DFT results

Compound & Symmetry & Case & Method & Remark & Result & measured \\
\hline
ordered Na$_{0.5}$Li$_{0.5}$IO$_3$ & Pc & - & r²SCAN & doubtful: it includes the strain energy of another functional's geometry & formation energy -0.83 eV per atom & - \\
ordered GaP$_{0.5}$As$_{0.5}$ & Cm & +4.5% biaxial strain in the (001) plane & GLLB-SC & - & calculated band gap 0.59 eV & unstrained GaP0.5As0.5 (alloy, F-43m): band gap = 2.0 eV (300 K) \\
Ag$_6$InSn & P4/mmm & - & PBE & - & bulk elastic modulus 78 GPa & - \\
Ga$_4$NP$_2$As & R3m & - & PBE & - & crystallographic density D$_x$ 4.643 g cm⁻³; average nearest-neighbor distance 2.248 angstrom; unit-cell parameter a 3.785 angstrom; c lattice constant 37.16 angstrom; average first-shell bond length around the Ga site 2.318 angstrom & - \\
Mg4CuSe5 & I4/mmm & +1.5% biaxial strain in the (001) plane & PBEsol & - & unit-cell parameter a 3.860 angstrom; c lattice constant 26.63 angstrom; crystallographic density D$_x$ 4.651 g cm⁻³; average nearest-neighbor distance 2.629 angstrom; min. Cu–1NN distance 2.535 angstrom; largest Cu–ligand distance in the first coordination shell 2.729 angstrom & - \\
Zn5S3Se2 & R3m & +3% shear strain between [11-20] and [1-100] & Stillinger-Weber (force field) & - & strain energy E$_s$ 1.806 meV atom⁻¹; τ 0.917 GPa & - \\
K$_2$SeBr$_6$ & Fm$\bar{3}$m & at 2 GPa & LDA & - & volume 26.7 Å³/atom & K2SeBr6 (Fm-3m) at ambient pressure: volume = 30.91 Å³/atom (diffraction) \\
Y$_{10}$NiCd$_3$ & P6$_3$/mmc & - & PBE & - & formation energy -0.26 eV per atom & - \\
HfNbP$_2$ & P$\bar{3}$m1 & P-3m1 order with 10% unlike pairs & PBEsol & - & volume 16.7 Å³/atom & - \\
ordered Mg$_{0.25}$Zn$_{0.75}$O & Cm & -0.5% uniaxial strain along [001] & SevenNet-l3i5 (machine-learned potential) & - & strain energy E$_s$ 0.108 meV atom⁻¹; stress along the uniaxial loading direction (positive for tension) -0.554 GPa & - \\
ScInSe$_2$Te & - & freestanding sheet & LDA & doubtful & ionization potential 5.73 eV & - \\
MnZrPTe$_2$ & - & freestanding sheet & PBEsol & - & near-Fermi-level density of states (DOS, window half-width ≈ 0.2 eV) 0.506 states/eV per atom; spin polarization ratio near the Fermi energy -67.87 %; highest spin magnetic moment among all atomic sites 1.773 Bohr magnetons & - \\